Computed values

zinc-blende ZnS by DFT-r2SCAN → atomic volume 19.6 Å³ per atom; vs experiment: volume = 19.78 Å³/atom (diffraction)
Cu₅ZnAl₃ [P6̄2m] by DFT-PBE → atomic volume 13.2 Å³ per atom
PtZnGa [F4̄3m] by DFT-PBE → atomic volume 17.9 Å³ per atom
SrGeP₂Se₆ [P2₁] by r²SCAN+rVV10 → atomic volume 26.0 Å³ per atom
LiSCN [Cmcm] by r²SCAN+rVV10 → atomic volume 16.8 Å³ per atom
CaSiBr [P3̄m1] by DFT-PBE → atomic volume 28.5 Å³ per atom
KCd2 [Fd-3m] by DFT-PBEsol → atomic volume 28.3 Å³ per atom
Li₅NCl₂ [R3̄m] by DFT-r2SCAN → atomic volume 13.5 Å³ per atom
disodium disulfide (Na₂S₂) [Immm] by DFT-r2SCAN → atomic volume 23.4 Å³ per atom; vs experiment: Na2S2 (R-3m): volume = 26.23 Å³/atom (diffraction)
Tl2ZnSe2 [P-4m2] by r²SCAN+rVV10 → atomic volume 26.6 Å³ per atom
BaPdH₄ [Immm] by r²SCAN+rVV10 → atomic volume 14.0 Å³ per atom
kyawthuite (BiSbO4) [C2/c] by DFT-HSE06 → atomic volume 13.2 Å³ per atom; vs experiment: volume = 12.86 Å³/atom (293 K, diffraction)
ZnP₂S₃ [P3] by r²SCAN+rVV10 → atomic volume 22.9 Å³ per atom
Li₂PbMnF₆ [R3] by r²SCAN+U → atomic volume 11.8 Å³ per atom
TiAuCd₃ [P4/nmm] by r²SCAN+rVV10 → atomic volume 19.3 Å³ per atom
La2SiICl [C2/m] by r²SCAN+rVV10 → atomic volume 31.6 Å³ per atom
PbGe₂Se₃ [Cmc2₁] by r²SCAN+rVV10 → atomic volume 25.3 Å³ per atom
TlSnF₃ [R3m] by DFT-r2SCAN → atomic volume 20.8 Å³ per atom
Mg₂CoMoO₆ [R3] by r²SCAN+U → atomic volume 10.5 Å³ per atom
cubic perovskite cesium strontium fluoride by DFT-r2SCAN → atomic volume 21.6 Å³ per atom
Mg5Pd [P4/mmm] by DFT-r2SCAN → atomic volume 20.1 Å³ per atom
HgBi2P2 [C2/m] by r²SCAN+rVV10 → atomic volume 27.1 Å³ per atom
Th₂NiAs₂Po₄ [Amm2] by r²SCAN+rVV10 → atomic volume 28.1 Å³ per atom
CaPb₄O₅ [I4/m] by DFT-r2SCAN → atomic volume 18.5 Å³ per atom